First-principles data

| Crystal | Symmetry | System | Functional | Remark | Result | expt. |
|---|---|---|---|---|---|---|
| ZnBiS | No. 62 | - | PET-OMat-S (machine-learned potential) | - | bulk elastic modulus 24 GPa | - |
| rock-salt ZrC | Fm-3m | +2.4% biaxial strain in the (110) plane | rSCAN | - | calculated band-gap energy 0.00 eV | - |
| YScV2Si4S4 | No. 107 | +1.6% biaxial strain in the (001) plane | r²SCAN | - | lattice strain perpendicular to the (001) planes -1.008 % | - |
| Ta2HfW2C5 | No. 12 | - | PET-OMAD-S (machine-learned potential) | - | VRH shear modulus G 154.7 GPa; isotropic Young's modulus in the Voigt–Reuss–Hill (VRH) scheme 396.3 GPa; ν_H 0.281; isotropic aggregate V_P 5.860 km s⁻¹; polycrystalline shear wave velocity 3.235 km s⁻¹; Debye temperature from elastic constants 484.4 K | - |
| altaite (PbTe) | - | - | MS2 | - | mean atomic volume 33.3 Å^3/atom | volume 29.18 Å³/atom (diffraction) |
| W2O3S3 | No. 65 | - | GGA-PBE | - | calculated band-gap energy 0.00 eV | - |
| Cr5NiTe6 | No. 164 | - | PET-OMat-S (machine-learned potential) | - | lowest Γ-point phonon frequency excluding acoustic modes (imaginary reported as negative) 37.82 cm-1 | - |
| CuAsF4 | No. 166 | - | TPSS | - | formation energy from the elements -1.41 eV/atom | - |
| Pt3Fe | No. 123 | +2.4% biaxial strain in the (001) plane | MEAM (force field) | - | mean atomic volume 14.4 Å^3/atom | unstrained Pt3Fe (Pm-3m): volume 14.42 Å³/atom (diffraction) |
| TiIn | No. 221 | - | vdW-DF-cx | - | average v_F 2.314 10⁵ m/s | - |
| PtSSe | - | nanosheet, -1% biaxial strain in its plane | LDA+SOC | doubtful | conduction band minimum below the vacuum level 5.02 eV | - |
| TaReSe3Te | No. 156 | at 6 GPa | PBE+D3(BJ) | - | mean atomic volume 19.5 Å^3/atom | - |
| ordered Sn0.5Si0.5C | No. 160 | - | GGA-PBEsol | - | calculated direct band gap 2.103 eV | - |
| In2CuSn3 | P63/mmc | - | r²SCAN | doubtful | DOS within ~0.4 eV of E_F 0.474 states/eV per atom | - |
| SrBaHf2O6 | P4/mmm | - | HSE06@PBE | - | calculated band-gap energy 5.46 eV | - |
| Mg2ZnCl6 | No. 12 | - | HSE06@PBE | - | calculated band-gap energy 6.04 eV | - |
| Sn2GeSi | P21/m | - | HSE06 | - | calculated direct band gap 0.520 eV | - |
| LaScSi2O7 | No. 5 | at 4 GPa | GGA-PBE | - | average electron effective mass 2.36 m₀ | - |
| Ge2SSe | - | sheet, +0.5% biaxial strain in its plane | GGA-PBEsol | - | VBM depth below vacuum 4.45 eV | - |
| YScInN3 | No. 156 | - | GGA-PBEsol | - | formation energy from the elements -1.23 eV/atom | - |
| Ba2LaNbO6 | No. 12 | +2% biaxial strain in the (001) plane | LDA | - | calculated band-gap energy 3.08 eV | - |
| Cd2SbBr | No. 156 | at 8 GPa | PBE+D3(BJ) | - | DOS within ~0.4 eV of E_F 0.216 states/eV per atom | - |
| CdMn2Te3 | No. 156 | -1% uniaxial strain along [0001] | MACE-MPA-0 (machine-learned potential) | - | mean atomic volume 26.0 Å^3/atom | - |
| ordered Hf0.5Zr0.5N | No. 187 | - | GGA-PBEsol | - | calculated density 10.68 g/cm^3; average nearest-neighbor distance ⟨d_NN⟩ 2.256 Å | - |
| GaAlP2 | P3m1 | at 4 GPa | r²SCAN | - | lowest Γ-point phonon frequency excluding acoustic modes (imaginary reported as negative) 71.99 cm-1 | - |
| SnAl2 | P6222 | - | r²SCAN | - | formation energy from the elements 0.28 eV/atom | - |
| Cu2CN2 | I4/mmm | -1.5% biaxial strain in the (100) plane | GW (G0W0@PBE) | - | calculated band-gap energy 0.98 eV | - |
| ordered Hf0.5Zr0.5O2 | No. 115 | +3% uniaxial strain along [110] | SCAN | - | calculated band-gap energy 4.45 eV | - |
| B1 ZnTe | - | - | GGA-PBEsol | - | bulk elastic modulus 65 GPa | ZnTe (zincblende, F-43m): bulk modulus 51 GPa |
| Cd2AsI | - | nanosheet, on the lattice of Cd2AsBr | GGA-PBE | doubtful | VBM depth below vacuum 4.28 eV | - |
| rhombohedral Sb | - | at 1.5 GPa | SevenNet-l3i5 (machine-learned potential) | - | lowest Γ-point phonon frequency excluding acoustic modes (imaginary reported as negative) 93.98 cm-1 | - |
| ordered Cd0.25Zn0.75O | No. 6 | -1.5% biaxial strain in the (001) plane | GGA-PBE | - | mean atomic volume 13.3 Å^3/atom | - |